* amorphous oxide with a metal composition of In:Ga:Zn = 2:1:1, O atom (neighbours In at 2.07 Å (which has 5 O), In at 2.12 Å (6 O), In at 2.15 Å (6 O)), defect-free, quenched sample 1, 1 eV broadening, energy scale calibrated to ZnO's measured peak: LAK with a full core hole on r²SCAN geometries (remark: not checked against measurements; a learned potential made the glass) X-ray absorption cross-section σ at O K-edge peak 1 of 5 0.88 Mb, O K-edge XAS peak cross-section (peak 2 of 5) 0.65 Mb, photoabsorption cross-section σ at the 3rd of 5 O K-edge peaks 0.68 Mb, O K-edge XAS intensity at the top of peak 4 of 5 (as a cross section) 0.47 Mb, O K-edge XAS intensity at the top of peak 5 of 5 (as a cross section) 0.44 Mb
* CHCOH adsorbed on Ni(111): detailed balance with unit sticking on r²SCAN+rVV10//rev-vdW-DF2 (remark: the same calculation in rev-vdW-DF2 missed its lab check on binding energies) log10 of the desorption rate constant in s⁻¹ at 200 °C -18.2, log10 of the desorption rate constant in s⁻¹ at 300 °C -11.9, log10 of the desorption rate constant in s⁻¹ at 400 °C -7.5
* the reaction AlH3Cl* → AlH3* + Cl* on Al-terminated Al3Ti(110): RPBE//rev-vdW-DF2 (remark: this method puts whole depositions too far uphill) reaction energy with each species adsorbed separately 0.09 eV
* monoclinic HfO2(-111) after fluorination to a coverage of 18.3 F/nm², one impact of a neutral 25 eV H atom, incident along the normal, on a line that passes 1.14 Å from F 1.0 Å above the top and 1.30 Å from Hf 0.5 Å below the top, slab at 0 K, at the moment of the greatest force on the projectile: PBEsol on r²SCAN geometries (remark: not checked against measurements; one trajectory, not a mean) PE vs. resting slab + distant projectile 14.37 eV
* the gas-phase dissociative ionization e⁻ + Ni(CO)2(PH3) → Ni(CO)(PH3) + CO⁺ + 2 e⁻: r²SCAN-D4//ωB97X-D3(BJ) (remark: not checked against measurements) thermochemical threshold E_th(0 K) 15.74 eV
* clean Mo(110), F atom (bonded to 2 Mo of the surface) of the adsorbed product of the step WF5* → WF4* + F* (earlier: WF6 dissociates at its bond to F), coverage 0.89 per nm²: r²SCAN ΔSCF on r²SCAN+rVV10 geometries (remark: not checked against measurements; the product may have lower forms) F 1s XPS chemical shift referenced to F bonded to W in the free WF6 molecule after addition of the adsorbate-free surface's work function -4.62 eV, initial-state contribution to the F 1s core-level shift relative to F bonded to W in gas-phase WF6, with the work function of the adsorbate-free surface added -1.43 eV, final-state component ΔE_final of the F 1s shift from F bonded to W in WF6 gas, after addition of the work function of the surface without adsorbate -3.19 eV
* helium–rhodium neutral-atom pair in isolation, lowest electronic state found, head-on collision, by centre-of-mass energy: scalar-relativistic CCSD(T) (remark: not checked against measurements; less sure, as one determinant describes the pair poorly) r_min at 3 eV 1.298 Å
* gas-phase electron-impact dissociative ionization e + Cr(CO)3 → Cr(CO)2⁺ + CO + 2e: r²SCAN-D4//ωB97X-D3(BJ) (remark: not checked against measurements; a ground state's spin is unsure) thermochemical threshold E_th(0 K) 7.62 eV
* Pd3P (space group Pnma, no. 62), axes c < a < b: r²SCAN a 6.019 Å, b-axis lattice constant 7.463 Å, lattice constant c 5.219 Å [lab value: a = 5.971, b = 7.445, c = 5.166 Å (diffraction, on the paper's own axes)]
* the gas-phase ion-pair formation e⁻ + BiMe3 → BiMe2⁺ + CH3⁻ + e⁻: r²SCAN-D4//ωB97X-D3(BJ) (remark: not checked against measurements) thermochemical threshold E_th(0 K) 9.36 eV
* dissociative electron attachment to gas-phase Co(CO)4 producing Co(CO)3⁻ and CO: PBE0-D3(BJ)//ωB97X-D3(BJ) (remark: not checked against measurements; the double hybrid and the other functionals disagree) thermochemical threshold E_th(0 K) -0.27 eV
* an isolated pair of neutral Rb and Sn atoms, lowest electronic state found, spin-unrestricted: scalar-relativistic ωB97M-V (remark: unlike r2SCAN's) twice the total spin projection (2S_z) at 0.4 Å 1, twice the total spin projection (2S_z) at 0.6 Å 3, twice the total spin projection (2S_z) at 0.7 Å 1
* a-SiO2 surface, OH coverage 4.1 nm⁻², etch step (*O)2Si(OH)2 + HCl(g) → (*O)2SiCl(OH) + H2O(g) (HCl replacing OH), at a site where one Si atom starts bonded to O at 1.60, O at 1.63, O at 1.64, O at 1.64 Å, 1.45 nm² cell: transition-state theory on HSE06-D3(BJ)//r²SCAN+rVV10 (remark: r2SCAN+rVV10 missed its lab check on barriers; one patch of a glass that a learned potential made; one site of one small amorphous model; the surface is metastable, as it has a lower form) log10 of the rate per vacant site in s⁻¹ for barrier crossing from the gas phase, 1 Torr and 25 °C -9.1, log10 of the rate per vacant site in s⁻¹ for barrier crossing from the gas phase, 1 Torr and 250 °C -4.1, log10 of the rate per vacant site in s⁻¹ for barrier crossing from the gas phase, 1 Torr and 600 °C -1.4, log10 of the rate constant (s⁻¹) from the adsorbed state at 25 °C -4.9, log10 of the rate constant (s⁻¹) from the adsorbed state at 250 °C 2.3, log10 of the rate constant (s⁻¹) from the adsorbed state at 600 °C 6.2
* amorphous oxide with a metal composition of In:Ga:Zn = 1:3:2, Zn atom (bonded to 4 O; 2.66 Å from the defect) at interstitial H (charge +1; as a hydroxyl; nearest metals Ga at 2.3 Å, Zn at 2.7 Å, In at 2.7 Å, Ga at 2.9 Å and In at 2.9 Å): HSE06 on r²SCAN geometries (remark: such values missed their lab check; a learned potential made the glass) ⁶⁷Zn NQCC (C_Q) -21.1 MHz
* cleavage of the CHFI–Br bond in gas-phase CHFBrI: B2GP-PLYP-D3(BJ)//ωB97X-D3(BJ) (remark: not checked against measurements) energy required to break the bond at T = 0 K 2.68 eV
* gas-phase dissociation Ru(CO)4(CNMe) → Ru(CO)3(CNMe) + CO, CNMe: methyl isocyanide: r²SCAN-D4//ωB97X-D3(BJ) (remark: not checked against measurements) energy required to break the bond at T = 0 K 1.49 eV
* splitting of Si(OH)3-OAs(OH)2 (model cluster for arsenic-doped oxide) at its Si–O bond with H3PO4 as the etchant in aqueous medium, 3 further explicit waters, etchant at 1 mol/L, associative path: PBE0-D3(BJ)/SMD//B3LYP-D4 (remark: this method missed its lab check; the change with temperature is unreliable) lg(k/s⁻¹) per bond from Eyring theory at 80 °C and c(etchant) = 1 mol/L 2.0, lg(k/s⁻¹) per bond from Eyring theory at 160 °C and c(etchant) = 1 mol/L 1.9
* amorphous oxide with a metal composition of In:Ga:Zn = 2:1:3, O atom (bonded to 1 In and 2 Zn; to 2 In and 2 Zn without the defect; 3.15 Å from the defect) at an O vacancy (charge 0; the missing O was bonded to 1 In, 1 Ga and 2 Zn; nearest metals Zn at 1.7 Å, In at 1.7 Å, Ga at 2.0 Å, Zn at 2.4 Å and Zn at 3.5 Å): r²SCAN (remark: not checked against measurements; a learned potential made the glass; it may ionize in a larger cell; includes a lasting rearrangement of the glass; with the core hole its sign may differ) initial-state chemical shift of the O 1s binding energy from its mean in the defect-free film -0.65 eV, initial-state chemical shift of the O 1s XPS binding energy from the same atom's defect-free value -0.50 eV
* an isolated pair of neutral In and Pb atoms, lowest electronic state found, spin-unrestricted: scalar-relativistic r²SCAN ⟨S**2⟩ at r = 0.4 Å 0.79, ⟨S**2⟩ at r = 0.45 Å 0.76, ⟨S**2⟩ at r = 0.5 Å 0.75, ⟨S**2⟩ at r = 0.6 Å 3.76, ⟨S**2⟩ at r = 0.7 Å 0.76, ⟨S**2⟩ at r = 0.8 Å 0.75
* the aqueous cleavage of the Si-C bond of Si(OH)3-CH3 (a cluster model of a low-k organosilicate) by HF with H3O⁺, 3 further explicit waters, etchant at 1 mol/L, its parts already together, associative path: ωB97M-V/SMD//B3LYP-D4 (remark: this method missed its lab check) gas-phase electronic contribution to ΔG‡ at 25 °C 53.2 kJ/mol, continuum solvation term of the activation Gibbs energy ΔG‡ at 25 °C 36.6 kJ/mol, zero-point component ΔE_ZPE of the Gibbs activation energy at 25 °C 11.2 kJ/mol, ΔH‡_thermal (25 °C, excl. ZPE) -2.9 kJ/mol, entropic contribution (−TΔS‡) to the Gibbs free energy of activation at 25 °C 59.7 kJ/mol
* molybdenum disilicide (MoSi2) (space group I4/mmm, no. 139), vacancy-mediated Cu diffusion, on Mo's site, paired with a vacancy of Mo: PBEsol on r²SCAN geometries (remark: not checked against measurements; an upper bound; activation energies built on it missed their lab check) barrier to migration parallel to the (001) plane 6.23 eV, upper bound on the migration barrier for three-dimensional diffusion 6.79 eV, highest saddle-point energy for solute jumps, relative to the most stable solute–vacancy pair 2.50 eV
* HfCl4 adsorbed on GaN(10-10) whose surface Ga and N atoms each bind a single F and a single H, respectively, coverage 1.01 per nm², intact: HSE06-D3//r²SCAN+rVV10 (remark: not checked against measurements; at best metastable, as a reacted form is lower in r2SCAN+rVV10) E_ads (negative for stable adsorption) -1.74 eV
* polar Pca2₁ phase of ZrO2 with 3.12 cat.% Mg and compensating vacancies on 1.56% of O sites, (111) film at +3% biaxial strain, one quasi-random Zr31MgO63 cell: r²SCAN+rVV10 (remark: the polar phase is strongly distorted) average Bader charge per Mg atom 1.77 e, average Bader charge per Zr atom 2.69 e, average Bader charge per O atom -1.35 e
* the reaction CHCCHCHC* → CCHCHC* + CH* on Ru(10-11): RPBE//rev-vdW-DF2 activation barrier relative to the adsorbed reactant 0.62 eV
* w-indium nitride, P in an interstitial position: HSE06 (remark: the guest may have taken a host atom's site) d_NN(P–N) at q = +5 1.69 Å
* N in place of O at the 180° domain wall on (11-20) in R3c LiNbO3, the Y wall, charge -1, defect at (0.25, 0.625, 0.875) of the non-polar parent's rhombohedral cell, one defect per 82 Å² of wall: r²SCAN on r²SCAN+rVV10 geometries (remark: not checked against measurements; uncorrected for its images' field, which can attract the wall) activation energy for the domain wall to step through the defect (easier direction) 0.085 eV, E_a for the wall step through the defect, harder direction 0.204 eV, highest overall energy barrier for domain-wall motion past the defect in the easier direction 0.398 eV, overall barrier to wall passage through the defect, higher-barrier direction 0.434 eV
* indium gallium zinc oxide (ZnInGaO4) (space group R3m, no. 160), Sb substitutional on Zn, ordered model, charge +1: r²SCAN minimum antimony–oxygen separation r_min 2.07 Å, bond-stretching force constant k between Sb and its nearest O neighbor 9.9 eV/Å², Sb–O distance to the 2nd nearest O atom 2.13 Å, bond-stretching force constant between antimony and its 2nd closest oxygen atom 4.6 eV/Å², Sb–O distance (3rd to 4th nearest O atoms) 2.15 Å, Sb–O stretching force constant for the 3rd to 4th nearest O atoms 5.8 eV/Å²
* β-Si3N4(0001) with 6.0 NH2 and 6.0 NH per nm², band of the C-O stretch of CO bonded to Mo (the lower in wavenumber of 2 such; 4 modes per cell) at the reacting site after the step Mo(CO)6 → Mo(CO)5* + CO, 1.5 nm² cell: r²SCAN+rVV10 (remark: not checked against measurements; the product may have lower forms) integrated IR absorption intensity per cell, polarised along the surface normal 640 km/mol
* zirconium nitride (ZrN) (space group Fm-3m, no. 225), vacancy-mediated Ti diffusion, on Zr's site, paired with a vacancy of Zr: r²SCAN (remark: not checked against measurements; activation energies built on it missed their lab check) migration energy for three-dimensional diffusion 3.93 eV, highest saddle-point energy for solute jumps, relative to the most stable solute–vacancy pair 3.42 eV
* gaseous CHFI, name: fluoroiodomethyl radical: binary-encounter-Bethe (BEB) theory on Hartree-Fock orbitals with an ωB97M-V threshold (remark: not checked against measurements) total electron impact ionisation cross-section at 10 eV 0.150 Å², total electron impact ionisation cross-section at 12 eV 0.711 Å², total electron impact ionisation cross-section at 15 eV 1.86 Å², total electron impact ionisation cross-section at 20 eV 3.51 Å², total electron impact ionisation cross-section at 30 eV 5.78 Å², total electron impact ionisation cross-section at 50 eV 7.53 Å²
* Ir(cyclo[C(CHCH3)CHCHCHCH]) adsorbed on Si-terminated IrSi(011) (axes b < a < c): optB88-vdW//rev-vdW-DF2 (remark: the same calculation in rev-vdW-DF2 missed its lab check) E_f [reference phases: Ir(s), CH4(g), H2(g)] 5.74 eV
* hexagonal Laves phase MoBe2, r2SCAN structure: r²SCAN + Boltzmann transport with a constant mean free path (remark: this method missed its lab check; the mean Hall coefficient's sign depends on the scattering that is assumed) normal Hall coefficient at 295 K (low field along a, negative for n-type conduction) 0.968 ×10⁻¹⁰ m³/C, 295 K low-field ordinary Hall coefficient (B along c, electrons negative, holes positive) 4.50 ×10⁻¹⁰ m³/C, orientationally averaged weak-field ordinary Hall coefficient at 295 K 2.15 ×10⁻¹⁰ m³/C